Calculated properties

Within DFT-PBEsol, the (010) surface of CoFe (Cmmm) (11.9 Å film) is found to have a specific surface energy of 2.64 J m-2. Neutral selenium on the tungsten site (Se_W) in WMoSSe₃ (No. 156) (24-atom cell) was studied in rev-vdW-DF2, where its average outward breathing displacement of the defect's nearest neighbours equals 0.088 angstrom and its largest host-atom relaxation distance equals 0.188 angstrom. L12 Fe₃Ni (111) (10.0 Å film) was studied in DFT-PBEsol, where its average nearest-neighbor distance equals 2.456 angstrom, its slab thickness between the outermost nuclei equals 8.169 angstrom and its minimum distance between any two atoms equals 2.454 angstrom. Within DFT-PBE, silicon(IV) selenide (No. 43) is found to have a heat of formation of -0.44 eV atom⁻¹. In experiments on SiSe2 (phase not stated), the formation enthalpy is -177.6 kJ/mol (single crystal, 298.15 K, fluorine combustion calorimetry). BaSrScTaO₆ (No. 216) was studied in DFT-PBEsol, where its elastic Debye temperature θ_D equals 532.7 K. Within DFT-PBE, scandium orthoaluminate (112̄0) (No. 161) (5.1 Å film) (remark: doubtful: it includes the strain energy of another functional's geometry) is found to have a specific surface energy of 1.42 J m-2. Within HSE06@PBE, wurtzite magnesium telluride (101̄0) (No. 186) (8.0 Å film) is found to have a calculated E_gap of 3.24 eV. When bulk MgTe (β, wurtzite, P63mc) is measured, the band gap is 3.49 eV (direct). Within PET-MAD-S 1.6 (machine-learned potential), AuCd (112̄0) (No. 187) (7.6 Å film) is found to have a specific surface energy of 0.75 J m-2. Within DFT-PBE, MnP-type chromium monoarsenide (010) (7.2 Å film) is found to have a WF of 4.75 eV. Ta₃Nb₂CrN₆ (No. 143) was studied in DFT-r2SCAN, where its magnetic moment per atom equals 0.11 μ_B/atom. Cl substituting for S (site 2 of 3) in HfSnS3Se (P3m1) (1 in 12) was studied in PBE+D3(BJ), where its substitution energy E_sub equals -0.03 eV. A substitutional antimony impurity at the germanium site (Sb_Ge) in a sheet of GeCrTe₃ (1 in 6) was studied in DFT-PBEsol (remark: doubtful), where its EA equals 4.86 eV. Within DFT-PBEsol, titanium orthosilicate (No. 3) is found to have a lattice constant a of 5.821 angstrom, a unit-cell edge length b of 5.333 angstrom and a cell length c of 9.240 angstrom. HgGeSb₂ (112̄0) (No. 160) (9.0 Å film) was studied in MACE-MPA-0 (machine-learned potential), where its specific surface energy equals 0.21 J m-2. PbCdTe₂ (No. 160) was studied in r2SCAN+D3(BJ), where its hole conductivity effective mass (directional harmonic mean) equals 0.430 m_e. A film, in (110) orientation, of cadmium(II) telluride (about 9 Å thick, with S for the outermost Te) was studied in DFT-r2SCAN, where its E_vac − E_VBM equals 5.73 eV. Within DFT-r2SCAN, YFeNiPt₃ (No. 187) is found to have a magnetic moment per atom of 0.63 μ_B/atom. Within DFT-PBE, TiVO₄ (No. 113) is found to have a lowest zone-center optical phonon frequency (negative if imaginary) of -62.65 cm^-1. Li₂SnN₂ (101̄1) (No. 164) (5.1 Å film) was studied in PET-OMAD-S (machine-learned potential), where its specific surface energy equals 0.79 J m-2. Within WC, a two-dimensional structure of HfZrTiSe₆ is found to have a calculated energy gap between occupied and unoccupied states of 0.000 eV. Within DFT-PBE, rock-salt silver(I) chloride is found to have a G_H of 6.77 GPa, a VRH Young's modulus of 19.29 GPa, a C11 of 52.67 GPa, a C12 of 37.05 GPa, a C44 of 6.16 GPa and a polycrystalline Poisson's ratio ν (Hill average) of 0.424. As measured, AgCl (Fm-3m) has a shear modulus of 8.1 GPa (rocksalt), a Young's modulus of 20 GPa, a C11 of 75.8 GPa (at a low temperature, from ultrasonic speeds of sound, on a single crystal), a C12 of 36.2 GPa (single crystal, 293 K, ultrasonic), a C44 of 6.25 GPa (single crystal, 293 K, ultrasonic) and a Poisson's ratio of 0.41 (cerargyrite). The (100) surface of theta-Al2O3 (C2/m) (17.4 Å film) was studied in DFT (LDA), where its E_vac − E_VBM equals 7.18 eV. A two-dimensional structure of orthorhombic germanium(II) sulfide (4 layers) was studied in rVV10, where its E_vac − E_VBM equals 5.12 eV. When GeS (orthorhombic (GeS-type, Pnma)) is measured, the ionisation energy is 5.7 eV (photoemission). Within DFT-PBE, Li₄Mg₂AuGa (112̄0) (No. 160) (6.9 Å film) (remark: doubtful) is found to have an electronic DOS in a window of about ±0.2 eV centered on the Fermi energy of 0.491 states/eV per atom. Pb₆S₅Se (No. 12) was studied in PET-OMat-S (machine-learned potential), where its bulk modulus B equals 49 GPa. L10 AuCu (110) (4.0 Å film) was studied in DFT (LDA), where its WF equals 5.40 eV. W₄Se₇Te (No. 6) was studied in MACE-MPA-0+D3(BJ) (machine-learned potential), where its G_H equals 37.04 GPa, its VRH Young's modulus equals 93.79 GPa and its polycrystalline Poisson's ratio ν (Hill average) equals 0.266. Fe₂PtPd (100) (No. 139) (3.8 Å film) was studied in r2SCAN+rVV10, where its WF equals 4.73 eV. zinc(II) oxide (100) (No. 136) (5.5 Å film) was studied in DFT-PBEsol, where its average nearest-neighbor distance equals 1.867 angstrom, its slab thickness between the outermost nuclei equals 3.116 angstrom and its minimum distance between any two atoms equals 1.852 angstrom. Within Stillinger-Weber (force field), ZnCdHg₂S₃Se (No. 25) is found to have a speed of sound (shear waves, polycrystal) of 1.916 km/s and an elastic Debye temperature θ_D of 221.1 K. A neutral N vacancy (next to 3 Ti and 3 V) in ZrTiVN3 (P3m1) (24-atom cell) was studied in TPSS, where its electronic DOS in a window of about ±0.4 eV centered on the Fermi energy equals 0.465 states/eV per atom, its spin polarization P close to the Fermi level equals 1.47 %, its total spin moment m_s of the cell equals 0.294 μ_B and its maximum atom-resolved spin moment equals 1.231 μ_B. A two-dimensional structure of Sn₃GeS₄Se₄ was studied in PET-MAD-S 1.6 (machine-learned potential), where its heat of formation equals -0.36 eV atom⁻¹.